First-principles data

compound	space group	system	method	remark	result	lab value
SrMgSiS$_4$	Ama2	-	DFT-PBE	-	V/N 24 Å^3/atom	-
Ti$_3$Nb$_3$Sn$_2$	R32	-	DFT-PBE	-	bulk modulus 135 GPa	-
Ruddlesden-Popper Sr3Fe2O6	I4/mmm	-	DFT-HSE06	-	magnetic moment per atom 0.0 Bohr magnetons per atom	-
SrIrSi3	I4mm	-	DFT-PBE	-	magnetic moment per atom 0.0 Bohr magnetons per atom	-
K$_9$V$_2$P$_4$F$_5$	Fmm2	-	DFT-r2SCAN	-	V/N 26 Å^3/atom	-
Hg$_3$Ga$_6$S$_{11}$	P1	-	DFT-r2SCAN	-	ρ 4.90 g/cc; E$_{compound}$ − E$_{competing}$ phases 31 meV per atom; cohesive energy E$_c$ 3.19 eV atom⁻¹	-
CuRhTe	P4/nmm	-	r2SCAN+rVV10	-	V/N 16 Å^3/atom	-
B1 PbTe	-	-	r2SCAN+rVV10	without LO-TO splitting	highest optical phonon frequency at Γ 35 cm^-1	highest zone-centre phonon 31.69 cm⁻¹ (300 K, zone-centre TO phonon)
Cr$_2$O$_3$	R$\bar{3}$c	transition: Néel	r2SCAN+U fit to orders, Monte Carlo	-	T_N from exchange constants fitted to spin-configuration energies 202 K	Néel temperature 307 K (approximate)
YOsC	P4$_2$/mmc	-	DFT-PBE	-	V/N 17 Å^3/atom	-
zircon-type LuPO4	I41/amd	-	G0W0 from r2SCAN	-	minimum direct gap from r²SCAN-based G₀W₀ 9.22 eV; minimum direct gap minus fundamental gap from G0W0 on top of r2SCAN 0.00 eV	band gap 8.27 eV (approximate value)
RbBiTi$_2$O$_6$	R3m	compare: mixture	DFT-PBEsol	-	volume V from the PBE functional revised for solids (PBEsol) 12.63 Å^3/atom; PBEsol formation energy -2.445 eV atom⁻¹	-
Na2Ga2O(BO3)2	P312	-	DFT-r2SCAN	-	ρ 3.32 g/cc; cohesive energy E$_c$ 5.37 eV atom⁻¹	-
CsSnP	P6$_3$mc	-	optB86b-vdW	-	V/N 33 Å^3/atom	-
Fe$_4$Rh$_3$Pd	Im$\bar{3}$m	-	DFT-r2SCAN	-	maximum local magnetic moment 3.38 Bohr magnetons; μ_0M_s 1.76 T; absolute DOS spin polarization at E$_F$ 82 %; magnetic energy difference ΔE = E$_{other}$ − E$_{FM}$ (lowest-energy other order) 21 meV per magnetic atom	-
SrFe$_2$N$_3$	P2$_1$/c	-	DFT-r2SCAN	-	magnetic moment per atom 0.0 Bohr magnetons per atom	-
RbLiBeCl$_4$	I222	-	DFT-PBE	-	E$_{form}$ -1.8 eV atom⁻¹	-
Ti2MnCo2Ga	R-3m	-	DFT-r2SCAN	the magnetic order is undecided	maximum local magnetic moment 2.52 Bohr magnetons; μ_0M_s 0.34 T; absolute DOS spin polarization at E$_F$ 4 %	-
RbPaS$_3$	Cmcm	-	DFT-r2SCAN	-	ρ 4.76 g/cc; E$_{compound}$ − E$_{competing}$ phases 9 meV per atom; cohesive energy E$_c$ 4.98 eV atom⁻¹	-
Mg2ThI6	P3m1	-	DFT-HSE06	-	calculated minimum vertical gap between the valence and conduction bands 1.36 eV	-
Ba$_3$ZnTa$_2$O$_9$	P6$_3$/mmc	-	r2SCANh	-	V/N 14 Å^3/atom	-
KReCl$_6$	P4$_2$/m	-	DFT-r2SCAN	-	ρ 3.21 g/cc; E$_{compound}$ − E$_{competing}$ phases 42 meV per atom; cohesive energy E$_c$ 3.19 eV atom⁻¹; N(E$_F$) 0.50 per eV per atom	-
W4FeSi2B	I4/mcm	-	DFT-r2SCAN	-	maximum local magnetic moment 2.38 Bohr magnetons; μ_0M_s 0.26 T; absolute DOS spin polarization at E$_F$ 8 %; magnetic energy difference ΔE = E$_{other}$ − E$_{FM}$ (lowest-energy other order) 2 meV per magnetic atom	-
InSn$_2$Br$_5$	I4/mcm	-	DFT-HSE06	-	calculated minimum vertical gap between the valence and conduction bands 2.89 eV	-